Simulation summary

Calculations on hexagonal B4N3As (P-6m2, No. 187) with PBE+D3(BJ) yield a density of 2.914 g/cc, a ⟨dNN⟩ of 1.617 angstrom, a lattice constant a of 2.801 angstrom, a c of 13.43 angstrom and a mean As-site bond distance (CN = 3) of 1.617 angstrom.

With GFN1-xTB (tight binding), we obtain for orthorhombic boron nitride (Fmm2, No. 42) (under biaxial strain of +0.75% in the (010) plane) an average volume per atom of 9.4 A^3/atom. As measured, unstrained BN (F-43m) has a volume of 5.91 Å³/atom (diffraction).

Calculations on CuO (Fm-3m) with PET-OMat-S (machine-learned potential) yield an average volume per atom of 9.6 A^3/atom. Measurements on CuO (C2/c) find a volume of 9.85 Å³/atom (diffraction).

With DFT (PBEsol), we obtain for rhombohedral Ni3Cu3Sn2 (R-3m, No. 166) (at 7.5 GPa) a DOS near EF (about ±0.2 eV) of 0.394 states/eV per atom.

With PW91, we obtain for InGaP2 (P3m1) (+1.6% biaxial strain in the (0001) plane, other dimensions held) a calculated VBM–CBM gap of 0.26 eV. In the lab, unstrained InGaP2 (alloy, F-43m) shows a band gap of 1.9 eV (295 K).

With SevenNet-l3i5+D3(BJ) (machine-learned potential), we obtain for Zr2PtNiGe2 (P-4m2) an elastic stiffness constant C44 of 46.01 GPa, a Voigt-Reuss-Hill Poisson ratio ν_VRH of 0.374, a longitudinal wave velocity of the polycrystalline aggregate of 4.822 km s⁻¹, a transverse sound velocity vt of the polycrystalline aggregate of 2.164 km s⁻¹ and an elastic-constant Debye temperature TD of 276.8 K.

With PBE+D3(BJ), we obtain for trigonal WMo3S4Se4 (P3m1, No. 156) (strained +1.8% in shear between [11-20] and [1-100]) a strain energy per atom of 1.546 meV per atom and a stress in shear of 1.499 GPa.

Calculations on tetragonal Pb2TiTaO6 (P4/mmm, No. 123) with DFT (PBEsol) yield a density of 9.667 g/cc, a ⟨dNN⟩ of 2.134 angstrom, a lattice constant a of 3.988 angstrom, a c of 7.983 angstrom and a mean Pb-site bond distance (CN = 12) of 2.825 angstrom.

Calculations on rhombohedral GaB12C2 (R-3m, No. 166) with DFT (PBEsol) yield an average volume per atom of 7.8 A^3/atom.

Calculations on AgAu2In (F-43m) with DFT (PBEsol) yield a lattice constant a of 6.589 angstrom, a density of 14.32 g/cc and a ⟨dNN⟩ of 2.853 angstrom.

Calculations on monoclinic Sr2RuNbO6 (C2/m, No. 12) (under biaxial strain of +0.8% in the (001) plane) with DFT (PBEsol) yield an average volume per atom of 12.5 A^3/atom.

With DFT (PBE), we obtain for orthorhombic HfZr2VN4 (Pmm2, No. 25) ((001)-layered antiferromagnetic order) a density of 8.549 g/cc and a ⟨dNN⟩ of 2.210 angstrom.

Calculations on tetragonal barium aluminum tantalate (P4/mmm, No. 123) (keeping the Sr2AlTaO6 lattice) with DFT (PBE) (remark: doubtful) yield a CBM effective mass of 0.41 m0.

With DFT (PBE), we obtain for MgGeSi2As4 (I-4) a calculated VBM–CBM gap of 0.00 eV.

With rev-vdW-DF2, we obtain for orthorhombic GeTi3O8 (Cmmm, No. 65) an average volume per atom of 10.4 A^3/atom.

With DFT-LDA, we obtain for cubic Zn6WO8 (Fm-3m, No. 225) a B0 of 136 GPa.

Calculations on monoclinic ZnAl2GeN4 (Pm, No. 6) with PET-OMat-S (machine-learned potential) yield an average volume per atom of 11.2 A^3/atom.

With DFT (PBE), we obtain for hexagonal delafossite copper scandium oxide a CBM effective mass of 1.07 m0.

Calculations on trigonal MgZn2Se3 (P3m1, No. 156) (keeping the MgZn2S3 lattice) with HSE06@PBE yield a calculated VBM–CBM gap of 3.26 eV.

With PET-OMAD-S (machine-learned potential), we obtain for C15 LaNi2 (Fd-3m, No. 227) (under biaxial strain of -4.5% in the (001) plane) (remark: without LO-TO splitting) a top zone-centre optical mode of 271 cm^-1.

With rev-vdW-DF2, we obtain for trigonal PbSi3C2Ge2 (P3m1, No. 156) (at 2 GPa) a lattice constant a of 3.171 angstrom, a c of 14.88 angstrom, a density of 5.907 g/cc, a ⟨dNN⟩ of 2.155 angstrom, a d_min(Pb–first shell) of 2.441 angstrom and a distance from Pb to its farthest first-shell neighbor of 2.441 angstrom.

Calculations on orthorhombic TaNb2C3 (Immm, No. 71) (-2.25% strain applied along the [001] axis) with rev-vdW-DF2 yield a DOS near EF (about ±0.2 eV) of 0.335 states/eV per atom, a strain energy per atom of 8.883 meV per atom and a uniaxial stress (+ tensile, − compressive) of -11.57 GPa.

With DFT (PBEsol), we obtain for elemental silver a ⟨vF⟩ of 14.12 10⁵ m/s, a Hill shear modulus of 35.93 GPa, a polycrystalline Young's modulus (Hill) of 97.99 GPa, an elastic stiffness constant C11 of 145.2 GPa, an elastic stiffness constant C12 of 106.9 GPa and an elastic stiffness constant C44 of 54.70 GPa. In the lab, Ag (Fm-3m) shows a shear modulus of 30.3 GPa (fcc), a Young's modulus of 76 GPa (fcc, 293 K), a C11 of 122 GPa (cubic, single crystal, 298 K, adiabatic), a C12 of 93.4 GPa (single crystal, 293 K) and a C44 of 45.4 GPa (cubic, 298 K).

Calculations on trigonal SiGe (P3m1, No. 156) (under biaxial strain of +1.6% in the (0001) plane) with GFN1-xTB (tight binding) yield a lowest q = 0 optical phonon frequency ν_opt (minus sign if imaginary) of 48.65 cm^-1.

With DFT (PBEsol), we obtain for Cu2CdMnCl6 (R3) a formation energy per atom of -0.82 eV per atom.

With rev-vdW-DF2, we obtain for trigonal PbZnNCl (P3m1, No. 156) (under biaxial strain of -3% in the (0001) plane) a harmonic mean of the directional hole effective masses of 1.046 m0, a strain energy per atom of 13.76 meV per atom and an average in-plane stress (σxx + σyy)/2 (tensile > 0) of -3.123 GPa.

With r²SCAN+rVV10, we obtain for CoNiSi4 (P4/mmm) an average volume per atom of 12.6 A^3/atom.

Calculations on a 2D sheet of Hf3S5Se with DFT (PBEsol) (remark: without LO-TO splitting) yield a top zone-centre optical mode of 319 cm^-1.

Calculations on SnGe3Se3Te (Pm) with B3LYP yield a calculated minimum direct energy gap of 1.321 eV.

With MACE-MPA-0 (machine-learned potential), we obtain for trigonal CdCuO2 (P3m1, No. 156) a Hill shear modulus of 14.64 GPa, a polycrystalline Young's modulus (Hill) of 41.80 GPa, an elastic stiffness constant C11 of 120.2 GPa, an elastic stiffness constant C12 of 89.84 GPa, an elastic stiffness constant C13 of 75.04 GPa and an elastic stiffness constant C33 of 150.1 GPa.

With DFT-LDA, we obtain for tetragonal MgGeSi2P4 (I-4, No. 82) a formation energy per atom of -0.14 eV per atom.

Calculations on rhombohedral silver aluminium telluride (R3m, No. 160) with rSCAN yield a DOS near EF (about ±0.2 eV) of 0.118 states/eV per atom.